DFT results

Ni3SeO6 in R3, No. 146 / r2SCAN (remark: not the ground state; doubtful: the gap is so narrow that the bands may be inverted) / harmonic mean of the directional hole effective masses: 2.008 m_e
Ta3VC2 in P63/mmc / AM05 (remark: doubtful) / mean atomic volume: 13.0 Å³ per atom
LiInO2 (lithium indium oxide) in P4/mmm, No. 123, under an applied pressure of 5 GPa / rev-vdW-DF2 / unit cell dimension a: 3.740 Å / lattice parameter c: 2.880 Å / density ρ: 6.337 g/cm3 / average distance from each atom to its closest neighbor: 1.993 Å / distance from lithium to the closest atom in its first coordination shell: 1.870 Å / largest Li–ligand distance in the first coordination shell: 1.870 Å
Pb3Se2Te in C2/c, -2.4% biaxial strain in the (100) plane / GFN1-xTB (tight binding) / mean atomic volume: 26.9 Å³ per atom
cubic PbTiO3 in Pm-3m, started as Pmmm / PBE / heat of formation: -2.27 eV per atom [experimental value: PbTiO3 (tetragonal, P4mm): formation enthalpy -1145.2 kJ/mol (298 K)]
TiSi2TaC4 in P3m1, No. 156, under biaxial strain of +0.8% in the (11-20) plane / PET-OMAD-S (machine-learned potential) / mean atomic volume: 12.1 Å³ per atom
BiFeO3 (bismuth ferrite) in R3m, No. 160 / PBEsol / heat of formation: -1.24 eV per atom
NiLa2O4 in Fmmm, No. 69, shear strain of +4.5% between the [110] and [001] directions / r2SCAN / largest local magnetic moment (spin contribution): 1.504 μ_B [experimental value: unstrained NiLa2O4 (phase not stated): ordered moment 1.68 μB (for Ni, neutron diffraction)]
low quartz (silica) / HSE06 / calculated Eg (direct): 7.876 eV [experimental value: SiO2 (P42/mnm): optical gap 8.75 eV (single crystal, 290 K, optical absorption threshold)]
ZrHfPb2O6 in R3m, No. 160, under an applied pressure of 3 GPa / HSE06@PBE / calculated Eg (direct): 4.040 eV
AlCs3O3 in P2_1/c, No. 14, shear strain of +1.5% between the [100] and [010] directions / PBEsol / average distance from each atom to its closest neighbor: 2.243 Å / distance from aluminum to the closest atom in its first coordination shell: 1.759 Å / largest Al–ligand distance in the first coordination shell: 1.843 Å
SnHfPb2O6 in P4/mmm, No. 123 / LDA (remark: doubtful: it includes the strain energy of another functional's geometry) / heat of formation: -2.31 eV per atom
GaInSc2Se6 in R3, No. 146, under biaxial strain of +1% in the (0001) plane / SevenNet-0 (machine-learned potential) / E(ε) − E(0): 1.360 meV atom⁻¹ / half-trace of the in-plane stress tensor (compression negative): 0.888 GPa
columbite titanium dioxide, ε = +1% along [001], all other strain components zero / PBEsol / E(ε) − E(0): 1.187 meV atom⁻¹ / uniaxial tensile stress (negative in compression): 3.699 GPa
RuO4 (ruthenium tetroxide) in C2/c, No. 15, under biaxial strain of +1.5% in the (100) plane / r2SCAN+D3(BJ) / CBM effective mass: 2.44 m_e
TaW3Si3Ge in Pmm2 / PBEsol / heat of formation: 0.02 eV per atom
Al4P3As in Pm, No. 6 / r2SCAN (remark: doubtful) / CBM effective mass: 0.32 m_e
Co2GeSi in P4/mmm, No. 123 / PBE (remark: doubtful: it includes the strain energy of another functional's geometry) / heat of formation: -0.20 eV per atom
Sn3SiO8 in Cmmm, No. 65, under biaxial strain of +1% in the (100) plane / PBE+D3(BJ) / CBM effective mass: 0.16 m_e
Na2SeO in P31m / PBE / calculated E_gap: 0.58 eV
NaAlS2 in I41/amd / SevenNet-l3i5+D3(BJ) (machine-learned potential) / mean atomic volume: 17.6 Å³ per atom
VZrHfTe6 in P3m1, No. 156, uniaxially strained by +4.5% along [1-100] / PBE+D3(BJ) / unit cell dimension a: 3.910 Å / lattice parameter c: 19.06 Å / density ρ: 7.353 g/cm3 / average distance from each atom to its closest neighbor: 2.815 Å / distance from hafnium to the closest atom in its first coordination shell: 2.857 Å / largest Hf–ligand distance in the first coordination shell: 2.889 Å
Zn2SO4 in P2/c, No. 13, under biaxial strain of +1.5% in the (001) plane / PBE+D3(BJ) / unit cell dimension a: 5.601 Å / lattice constant b: 4.469 Å / lattice parameter c: 8.071 Å / density ρ: 3.744 g/cm3 / average distance from each atom to its closest neighbor: 1.667 Å / distance from oxygen to the closest atom in its first coordination shell: 1.477 Å
cubic barium stannate, uniaxially strained by -1.5% along [110] / PBEsol / min. optical phonon freq. at Γ (imag. as negative): 122.6 cm^-1
TiLu2LaO6 in P3m1, No. 156 / PBE / heat of formation: -3.24 eV per atom
Ni4Mn3LuO12 in Im-3, No. 204 / r2SCAN / magnetization M: 0.80 μB/atom
rocksalt europium telluride / PBE / unit cell dimension a: 6.518 Å / density ρ: 6.706 g/cm3 / average distance from each atom to its closest neighbor: 3.259 Å [experimental value: a = 6.57 Å (rock-salt), density 6.48 g/cm³]
Au2Ba3 in R-3, No. 148, (0001)-plane biaxial strain: +2%, cell clamped out of plane / PBEsol / D(E) averaged from about 0.4 eV below to about 0.4 eV above EF: 0.852 states/eV per atom / half-trace of the in-plane stress tensor (compression negative): 0.727 GPa
Al4InP5 in R3m, No. 160, uniaxially strained by -3% along [0001] / SCAN / harmonic mean of the directional hole effective masses: 0.408 m_e / E(ε) − E(0): 9.341 meV atom⁻¹ / uniaxial tensile stress (negative in compression): -4.551 GPa
AuNaSe in P6_3/mmc, No. 194 / r2SCAN / mean atomic volume: 22.9 Å³ per atom
L11 CoPt in R-3m / PBE / mean atomic volume: 13.6 Å³ per atom [experimental value: CoPt (P4/mmm): volume 13.34 Å³/atom (diffraction)]
Hg3SSeTe in P3m1, -0.8% biaxial strain in the (0001) plane / PBE / strain perpendicular to the (0001) plane: 0.619 %